{"formula": "Heusler MnCo2Si", "sg": "Fm-3m", "xc": "LAK", "near-Fermi-level density of states (DOS, window half-width ≈ 0.2 eV) [states/eV per atom]": 0.268, "Fermi velocity averaged over the Fermi surface [10⁵ m/s]": 6.006, "spin polarisation near the Fermi level [%]": 89.50, "largest local magnetic moment (spin contribution) [μB]": 3.208, "observed": "ordered moment 3.6 μB (L21, for Mn)"}
{"formula": "Pt₂NiGa", "sg": "#123", "xc": "PBEsol", "stiffness matrix element C12 [GPa]": 190.2, "stiffness matrix element C13 [GPa]": 185.1, "stiffness matrix element C33 [GPa]": 290.8, "stiffness matrix element C44 [GPa]": 100.9, "largest local magnetic moment (spin contribution) [μB]": 0.366, "ν_H": 0.329}
{"formula": "Ag₂GeMoN₄", "sg": "#82", "xc": "r²SCAN", "V/N [Å3/atom]": 13.7}
{"formula": "Bi4Te3S3", "sg": "Pmn21", "xc": "HSE06+D3(BJ)", "calculated band-gap energy [eV]": 1.20, "observed": "Bi2Te1.5S1.5 (alloy, R-3m): band gap 0.2 eV (ARPES at 10-80 K)"}